compound  space group  system  theory  remark  result  experiment
Zr₂V₂C₃N  R3̄m  -  DFT (PBEsol)  -  incompressibility 276 GPa  -
InTlF₆  P3  -  SCAN+rVV10  doubtful: it includes the strain energy of another functional's geometry  heat of formation -2.34 eV atom⁻¹  -
CH3N3O2Se  P-1  -  HISS  doubtful  average electron effective mass 3.46 m0  -
CrFe₄Rh  F4̄3m  (001) in-plane biaxial strain of +1.5%  DFT (PBEsol)  doubtful  density 8.942 g/cc; mean nearest-neighbour distance 2.429 Å; min. Cr–1NN distance 2.679 Å; distance from chromium to the furthest atom in its first coordination sphere 2.837 Å; strain perpendicular to the (001) plane -1.107 %  -
K₂RuCl₆  P3̄m1  -  r2SCAN meta-GGA  -  heat of formation -1.43 eV atom⁻¹  -
Y6AgIn5  Cmmm  +0.8% uniaxial strain along [001]  PET-MAD-S 1.6 (machine-learned potential)  -  V/N 26.2 Å^3/atom  -
CsTcF₆  R3̄m  -  DFT (PBEsol)  -  V/N 18.5 Å^3/atom  -
ZrHf₂TaSi₄  Pmmm  -  r2SCAN+rVV10  doubtful: it includes the strain energy of another functional's geometry  heat of formation -0.42 eV atom⁻¹  -
CoNi₅  P4/mmm  (001) in-plane biaxial strain of +1%  optB86b-vdW  -  density of states within about 0.2 eV of the Fermi energy 1.411 states/eV per atom; spin polarization near the Fermi level -76.31 %; largest on-site spin moment 1.660 μ_B  -
GdTiO₃  P6₃/mmc  -  mTASK  doubtful  total magnetic moment per atom 1.20 μB per atom  GdTiO3 (Pnma): saturation moment per atom 1.216 μB (single crystal, 5 K, vibrating-sample magnetometry at 9 T)
In₂Ti₂O₇  C2/m  (001)-plane biaxial strain: +2%, cell clamped out of plane  HSE06 hybrid DFT  -  mean nearest-neighbour distance 1.895 Å; min. Ti–1NN distance 1.807 Å; distance from titanium to the furthest atom in its first coordination sphere 1.891 Å  -
Hf4GaGeC2  P-6m2  -  DFT-LDA  -  density of states within about 0.2 eV of the Fermi energy 0.315 states/eV per atom  -
RhAgCu₂  Pmm2  -  r2SCAN meta-GGA  -  density of states within about 0.2 eV of the Fermi energy 0.671 states/eV per atom  -
BaPdP₂  Cmcm  -  PET-MAD-S 1.6 (machine-learned potential)  -  V/N 21.4 Å^3/atom  -
Hf3TaN  Pm-3m  -  PET-OMat-S (machine-learned potential)  -  incompressibility 166 GPa  -
Au₆In  R3̄  -  PET-OMat-S (machine-learned potential)  -  C11 140.3 GPa; C12 115.9 GPa; C13 87.76 GPa; C33 136.4 GPa; C44 6.45 GPa  -